- orthorhombic Tl<sub>3</sub>AgO<sub>2</sub>F<sub>4</sub> [Pmc2<sub>1</sub>]: r2SCAN formation energy from the elements -1.39 eV per atom
- monoclinic FeO(SO<sub>4</sub>) [C2/c]: r2SCAN+U formation energy from the elements -1.34 eV per atom
- monoclinic lithium magnesium aluminum telluride LiMg<sub>2</sub>AlTe<sub>4</sub> [Pc]: HSE06 formation energy from the elements -0.95 eV per atom
- tetragonal hafnium iron cobalt arsenide Hf<sub>2</sub>FeCoAs<sub>2</sub> [P-4m2]: PBE formation energy from the elements -0.62 eV per atom
- trigonal sodium tellurite (Na<sub>2</sub>TeO<sub>3</sub>) [P3<sub>1</sub>]: PBE formation energy from the elements -1.43 eV per atom; vs experiment: Na2TeO3 (P21/c): formation enthalpy = -1003 kJ/mol
- CsRbS3 [Cmc21]: r2SCAN+rVV10 formation energy from the elements -1.01 eV per atom
- CoFe2S6 [P21]: r2SCAN+rVV10 formation energy from the elements -0.53 eV per atom
- Co4S15 [Pm]: r2SCAN+rVV10 formation energy from the elements -0.29 eV per atom
- cubic intermetallic GdPd<sub>6</sub>Bi [Fm-3m]: PBE formation energy from the elements -0.52 eV per atom
- rhombohedral strontium subnitride (Sr<sub>2</sub>N) [R-3m]: r2SCAN formation energy from the elements -0.68 eV per atom
- tetragonal lithium copper aluminum silicide Li<sub>5</sub>Cu<sub>10</sub>Al<sub>2</sub>Si<sub>3</sub> [I4/mmm]: r2SCAN formation energy from the elements -0.21 eV per atom
- orthorhombic barium manganese oxide Ba<sub>4</sub>MnO<sub>5</sub> [Cmcm]: r2SCAN+U formation energy from the elements -2.68 eV per atom
- antiperovskite Sr<sub>3</sub>BiN: r2SCAN formation energy from the elements -1.07 eV per atom
- orthorhombic intermetallic La<sub>3</sub>Ni<sub>4</sub>Zn<sub>4</sub> [Immm]: PBE formation energy from the elements -0.36 eV per atom
- orthorhombic titanium monosilicide (TiSi) [Cmmm]: r2SCAN formation energy from the elements -0.53 eV per atom; vs experiment: TiSi (Pnma): formation enthalpy = -145 kJ/mol (direct reaction calorimetry)
- rock-salt ScBi [Fm-3m]: r2SCAN+rVV10 formation energy from the elements -0.86 eV per atom
- tetragonal La<sub>2</sub>ThO<sub>4</sub>Cl<sub>2</sub> [I4/mmm]: r2SCAN formation energy from the elements -3.73 eV per atom
- tetragonal intermetallic Mg<sub>2</sub>Pt [I4/mcm]: r2SCAN formation energy from the elements -0.74 eV per atom; vs experiment: formation enthalpy = -195.6 kJ/mol (powder, 298 K, solution calorimetry in tin)
- NaBC5 [Pm]: r2SCAN formation energy from the elements -0.11 eV per atom
- rhombohedral calcium copper phosphide CaCu<sub>4</sub>P<sub>2</sub> [R-3m]: HSEsol formation energy from the elements -0.52 eV per atom
- K2W3Mo3Te6 [P-6]: r2SCAN+rVV10 formation energy from the elements -0.48 eV per atom
- cubic mercury gallium oxide HgGa<sub>2</sub>O<sub>4</sub> [Fd-3m]: r2SCAN+rVV10 formation energy from the elements -1.62 eV per atom
- monoclinic CsBaAs<sub>2</sub>P<sub>5</sub> [P2<sub>1</sub>]: PBEsol formation energy from the elements -0.46 eV per atom
- tetragonal calcium actinium tantalum nitride Ca<sub>3</sub>Ac<sub>2</sub>Ta<sub>2</sub>N<sub>6</sub> [I4/mmm]: r2SCAN formation energy from the elements -1.24 eV per atom